gamma-ZnCl₂ by HSE06+D3 -> mean atomic volume 23.7 Å³ per atom [expt.: ZnCl2 (P21/c): volume 25.33 Å³/atom (diffraction)]
Li₂Sr₂Ca₂Ge₂Te₄Se₃ (P1, #1) by r2SCAN+rVV10 -> mean atomic volume 27.5 Å³ per atom
Ba₃SrO₄ (R3m, #160) by HSE06 hybrid DFT -> mean atomic volume 20.3 Å³ per atom
α-WO₃ (P4/ncc, #130) by r2SCAN+U -> mean atomic volume 13.5 Å³ per atom [expt.: volume 13.74 Å³/atom (diffraction)]
In₃BrCl₃ (R3c, #161) by r2SCAN+rVV10 -> mean atomic volume 27.2 Å³ per atom
A15 Nb₃Au by r2SCAN meta-GGA -> mean atomic volume 17.8 Å³ per atom [expt.: volume 17.73 Å³/atom (diffraction)]
MgGa₂As₂Te₂S₂ (R-3m, #166) by r2SCAN+rVV10 -> mean atomic volume 25.1 Å³ per atom
Cs2BaW2O8 (C2/c) by r2SCAN meta-GGA -> mean atomic volume 20.1 Å³ per atom
MgZn₂O₃ (Cmc2₁, #36) by HSE06+D3 -> mean atomic volume 11.6 Å³ per atom
Ta₅W₄B₂ (Pmmn, #59) by r2SCAN meta-GGA -> mean atomic volume 14.7 Å³ per atom
Mg₂TaN₃ (Cmc2₁, #36) by HSEsol -> mean atomic volume 12.9 Å³ per atom
monoclinic Cr₃Te₄ by r2SCAN meta-GGA -> mean atomic volume 25.1 Å³ per atom
Ga₇AlSb₄As₄ (P-42m, #111) by r2SCAN+rVV10 -> mean atomic volume 25.4 Å³ per atom
Li₂TaNbO₄ (Pmma, #51) by r2SCAN meta-GGA -> mean atomic volume 9.5 Å³ per atom
LaAlN₂ (P2₁/c, #14) by HSE06 hybrid DFT -> mean atomic volume 14.7 Å³ per atom
Zn₆Mn₅Ge₂SiN₁₄ (P1, #1) by r2SCAN meta-GGA -> mean atomic volume 11.2 Å³ per atom
In₃AsSe₆ (P-1, #2) by r2SCAN+rVV10 -> mean atomic volume 27.3 Å³ per atom
Li₅RhN₄ (P4/m, #83) by r2SCAN meta-GGA -> mean atomic volume 8.3 Å³ per atom
Au₅Si₃ (C2, #5) by r2SCAN meta-GGA -> mean atomic volume 18.8 Å³ per atom
Mg3V2O8 (R-3m) by r2SCAN meta-GGA -> mean atomic volume 10.9 Å³ per atom
In₂Ge₃SiS₂ (P3m1, #156) by r2SCAN+rVV10 -> mean atomic volume 24.3 Å³ per atom
CaC₆ (P6/mmm, #191) by r2SCAN meta-GGA -> mean atomic volume 10.4 Å³ per atom
W₃Be₄C₅ (P-6m2, #187) by r2SCAN meta-GGA -> mean atomic volume 8.4 Å³ per atom
LaDyTi₂O₅S₂ (I4mm, #107) by r2SCANh -> mean atomic volume 15.4 Å³ per atom